First-principles data

Crystal	Symmetry	System	lab value	Theory	Remark	Volume per atom [Å³ per atom]
rhombohedral Bi1 Cd1 Ga1 Te1	R3m	-	-	PET-OMAD-S (machine-learned potential)	-	32.9
cubic Laves phase ZrCo2	-	-	volume = 13.89 Å³/atom (diffraction)	MACE-MPA-0 (machine-learned potential)	-	13.9
tetragonal Au1 Cu1 Sn1	I4/mmm	-	-	DFT-PBEsol	-	17.7
orthorhombic Pt1 S2 Sn1 Te2	Imm2	+2% strain applied along the [010] axis	-	DFT-PBEsol	-	25.9
rhombohedral As2 Au4 Cd1	R-3m	-	-	PET-OMAD-S (machine-learned potential)	-	18.2
cubic Ge1 Ni2 S4	Fd-3m	(001)-plane biaxial strain: -1.5%	-	DFT-HSE06	doubtful: the cells may differ in a second way, such as a distortion that only some of them made, so their differences needn't come from the stated change	18.8
TaMoRuCo4Rh	Amm2	-1.5% uniaxial strain along [100]	-	DFT-PBEsol	-	12.2
monoclinic C12H24MnN6O2S4	P21/c	pressure: 2 GPa	C12H24MnN6O2S4 (P21/c) at ambient pressure: volume = 10.80 Å³/atom (200 K, diffraction)	r2SCAN+D3(BJ)	-	9.3